Ti-Ta-Mo compound TiTaMo (Imma); EAM (force field); bulk modulus K: 186 GPa
Al3P2As (P-3m1); GFN1-xTB (tight binding); bulk modulus K: 88 GPa
Hg2CdSTe2 (Imm2); Stillinger-Weber (force field); bulk modulus K: 47 GPa
Si6CSn5 (Cm); PET-OMat-S (machine-learned potential); bulk modulus K: 38 GPa
β-gallium monotelluride; LDA; bulk modulus K: 25 GPa [lab value: GaTe (C2/m): bulk modulus 30 GPa (lattice constants under pressure)]
V6PtPd (Pm-3); MACE-MPA-0 (machine-learned potential); bulk modulus K: 178 GPa
ordered In0.125Al0.875P0.625As0.375 (Cm); PET-OMAD-S (machine-learned potential); bulk modulus K: 74 GPa
Hg2SSe (R-3m); PET-OMAD-S (machine-learned potential); bulk modulus K: 78 GPa
rock salt indium monophosphide; PET-OMat-S (machine-learned potential); bulk modulus K: 70 GPa [lab value: bulk modulus 130 GPa (NaCl, high-pressure phase, extrapolated to zero pressure, ADXD)]
ordered Ta0.4Nb0.6C (Amm2); PET-OMAD-S (machine-learned potential); bulk modulus K: 262 GPa
ordered Ta0.5Nb0.5MoP2 (Imm2); PET-OMat-S (machine-learned potential); bulk modulus K: 197 GPa
BaTiS3 (barium titanium trisulfide) (R3m); LDA; bulk modulus K: 80 GPa [lab value: BaTiS3 (P63/mmc): bulk modulus 55.4 GPa (powder, synchrotron XRD in a diamond anvil cell)]